Formula  Space group  experimental value  Method  Result
β-acetonitrile (C₂H₃N)  Cmc2₁  volume = 10.74 Å³/atom (206 K, diffraction)  r2SCAN+D3(BJ)  cell volume per atom 9.5 Å^3/atom
NaBiPb2O6  C2/m  -  r2SCAN  me* 0.56 m0